{"formula": "Nb3S", "sg": "C2, #5", "case": "substitutional Se impurity at the S site (Se_{S}), 1 in 8", "xc": "DFT (r2SCAN)", "lattice constant a [Å]": 11.49, "lattice constant b [Å]": 10.34, "lattice constant c [Å]": 4.892, "mean distance from the doped site to its 8 nearest neighbours [Å]": 2.626, "change in volume per atom [%]": 0.870}
{"formula": "Hf3Se", "sg": "Cmcm, #63", "case": "substitutional Nb impurity at the Hf site (Nb_{Hf}) (15-fold site), 1 in 18", "xc": "DFT (r2SCAN)", "lattice constant a [Å]": 3.554, "lattice constant b [Å]": 10.22, "lattice constant c [Å]": 8.732, "mean distance from the doped site to its 15 nearest neighbours [Å]": 3.227, "change in volume per atom [%]": -0.882}
{"formula": "MgHfNiCu", "sg": "F-43m, #216", "xc": "DFT (r2SCAN)", "lattice constant a [Å]": 6.227, "density [g/cm³]": 8.941, "mean distance to the nearest neighbour [Å]": 2.696, "shortest distance between two atoms [Å]": 2.696}
{"formula": "Zr3Mn2Au", "sg": "P4/mmm, #123", "xc": "DFT (r2SCAN)", "lattice constant a [Å]": 3.217, "lattice constant c [Å]": 10.08}
{"formula": "In3Ga2P5", "sg": "C2, #5", "xc": "DFT (r2SCAN)", "lattice constant a [Å]": 12.74, "lattice constant b [Å]": 5.724, "lattice constant c [Å]": 9.015, "density [g/cm³]": 4.539, "mean distance to the nearest neighbour [Å]": 2.422, "β of the conventional cell [°]": 134.7}
{"formula": "Hf4NiGe4", "sg": "C2/m", "case": "V substituting for Hf (14-fold site), 1 in 12", "xc": "DFT (r2SCAN)", "lattice constant a [Å]": 9.813, "lattice constant b [Å]": 3.745, "lattice constant c [Å]": 8.816, "mean distance from the doped site to its 14 nearest neighbours [Å]": 3.007, "change in volume per atom [%]": -1.339}
{"formula": "NbPt3", "sg": "P21/m", "case": "Mn substituting for Pt (site 1 of 4), 4.17% Mn", "xc": "DFT (r2SCAN)", "lattice constant a [Å]": 4.886, "lattice constant b [Å]": 5.567, "lattice constant c [Å]": 9.346, "mean distance from the doped site to its 12 nearest neighbours [Å]": 2.787, "change in volume per atom [%]": -0.078}
{"formula": "Ca2Ir4InGe3", "sg": "P-4m2, #115", "case": "substitutional As impurity at the Ge site (As_{Ge}) (4-fold site), 6.67% As", "xc": "DFT (r2SCAN)", "lattice constant a [Å]": 4.207, "lattice constant c [Å]": 10.55, "mean distance from the doped site to its 4 nearest neighbours [Å]": 2.563, "change in volume per atom [%]": -0.079}
{"formula": "Mn3Si", "sg": "Fm-3m, #225", "xc": "DFT (r2SCAN)", "remark": "doubtful: the cells may be in different spin or electronic states, so their differences needn't come from the stated change", "lattice constant a [Å]": 5.570, "density [g/cm³]": 7.414, "mean distance to the nearest neighbour [Å]": 2.412, "mean distance from Si to its 8 nearest neighbours [Å]": 2.412, "observed": "a = 5.72 Å (D0_3), density = 6.71 g/cm³ (low temperature form, pycnometry)"}
{"formula": "UOs3B2", "sg": "P6/mmm", "case": "Ir substituting for Os, 5.56% Ir", "xc": "DFT-PBEsol", "lattice constant a [Å]": 5.516, "lattice constant c [Å]": 2.945, "mean distance from the doped site to its 4 nearest neighbours [Å]": 2.175, "change in volume per atom [%]": 0.068}
{"formula": "Sn2Ge5Se2Te5", "sg": "Cm, #8", "case": "substitutional I impurity at the Se site (I_{Se}) (next to 6 Ge), 1 in 6", "xc": "DFT (r2SCAN)", "lattice constant a [Å]": 7.770, "lattice constant b [Å]": 4.209, "lattice constant c [Å]": 24.74, "mean distance from the doped site to its 6 nearest neighbours [Å]": 3.192, "change in volume per atom [%]": 1.441}
{"formula": "HfZrSSe3", "sg": "P3m1", "case": "I substituting for S (next to 3 Zr), 1 in 6", "xc": "r2SCAN+D3(BJ)", "lattice constant a [Å]": 3.745, "lattice constant c [Å]": 24.87, "mean distance from the doped site to its 3 nearest neighbours [Å]": 3.018, "change in volume per atom [%]": 2.126}
{"formula": "PbGe4O9", "sg": "C2, #5", "xc": "DFT (r2SCAN)", "lattice constant a [Å]": 7.365, "lattice constant b [Å]": 11.50, "lattice constant c [Å]": 4.662, "observed": "a = 7.328, b = 11.447 Å (diffraction structure determination, on the paper's own axes)"}
{"formula": "KCuHfS3", "sg": "Cmcm, #63", "case": "substitutional Nb impurity at the Hf site (Nb_{Hf}), 1 in 6", "xc": "DFT (r2SCAN)", "lattice constant a [Å]": 3.712, "lattice constant b [Å]": 14.14, "lattice constant c [Å]": 9.720, "mean distance from the doped site to its 6 nearest neighbours [Å]": 2.561, "change in volume per atom [%]": -0.439}
{"formula": "Hg2ZnSe3", "sg": "P3m1, #156", "case": "substitutional P impurity at the Se site (P_{Se}) (next to 4 Hg), 1 in 12", "xc": "DFT (r2SCAN)", "lattice constant a [Å]": 4.199, "lattice constant c [Å]": 10.49, "mean distance from the doped site to its 4 nearest neighbours [Å]": 2.445, "change in volume per atom [%]": -1.780}
{"formula": "Ta3Nb4C7", "sg": "R-3m, #166", "case": "substitutional P impurity at the C site (P_{C}) (site 2 of 4), 4.76% P", "xc": "DFT (r2SCAN)", "lattice constant a [Å]": 3.187, "lattice constant c [Å]": 54.64, "mean distance from the doped site to its 6 nearest neighbours [Å]": 2.459, "change in volume per atom [%]": 2.263}
{"formula": "Ga2Al3N3P2", "sg": "R3m", "case": "Ge substituting for Al (next to 1 N), 1 in 12", "xc": "DFT (r2SCAN)", "lattice constant a [Å]": 3.404, "lattice constant c [Å]": 42.66, "mean distance from the doped site to its nearest neighbour [Å]": 1.958, "change in volume per atom [%]": 0.394}
{"formula": "Mg2RhAu", "sg": "Fm-3m, #225", "case": "substitutional Mn impurity at the Rh site (Mn_{Rh}), 1 in 8", "xc": "DFT (r2SCAN)", "lattice constant a [Å]": 6.352, "mean distance from the doped site to its 8 nearest neighbours [Å]": 2.842, "change in volume per atom [%]": 1.381}
{"formula": "CsLiHgSe2", "sg": "I-4m2, #119", "xc": "DFT-PBEsol", "lattice constant a [Å]": 4.359, "lattice constant c [Å]": 14.52, "density [g/cm³]": 5.999, "mean distance to the nearest neighbour [Å]": 2.888, "mean distance from Hg to its 4 nearest neighbours [Å]": 2.681}
{"formula": "Hg5ZnTe6", "sg": "Pmm2, #25", "case": "substitutional In impurity at the Hg site (In_{Hg}) (site 1 of 3), 1 in 10", "xc": "DFT (r2SCAN)", "lattice constant a [Å]": 4.567, "lattice constant b [Å]": 13.99, "lattice constant c [Å]": 6.519, "mean distance from the doped site to its 4 nearest neighbours [Å]": 2.856, "change in volume per atom [%]": 1.185}
{"formula": "Zr3Pd5", "sg": "P4/mmm, #123", "case": "substitutional Au impurity at the Pd site (Au_{Pd}) (site 2 of 3), 1 in 20", "xc": "DFT (r2SCAN)", "lattice constant a [Å]": 3.469, "lattice constant c [Å]": 11.73, "mean distance from the doped site to its 10 nearest neighbours [Å]": 2.868, "change in volume per atom [%]": 0.439}
{"formula": "BaCdSbF", "sg": "P4/nmm, #129", "case": "substitutional Si impurity at the Sb site (Si_{Sb}), 25% Si", "xc": "DFT (r2SCAN)", "lattice constant a [Å]": 4.534, "mean distance from the doped site to its 4 nearest neighbours [Å]": 2.738, "change in volume per atom [%]": -2.281}
{"formula": "Cd4Zn4S3Se5", "sg": "P3m1, #156", "case": "substitutional Te impurity at the Se site (Te_{Se}) (site 2 of 5), 1 in 15", "xc": "DFT (r2SCAN)", "lattice constant a [Å]": 4.095, "lattice constant c [Å]": 27.18, "mean distance from the doped site to its 4 nearest neighbours [Å]": 2.758, "change in volume per atom [%]": 0.917}
{"formula": "Ag3Al5", "sg": "P-4m2, #115", "case": "substitutional Pd impurity at the Ag site (Pd_{Ag}) (next to 4 Ag and 8 Al), 1 in 12", "xc": "DFT (r2SCAN)", "lattice constant a [Å]": 4.019, "lattice constant c [Å]": 8.100, "mean distance from the doped site to its 12 nearest neighbours [Å]": 2.817, "change in volume per atom [%]": -0.985}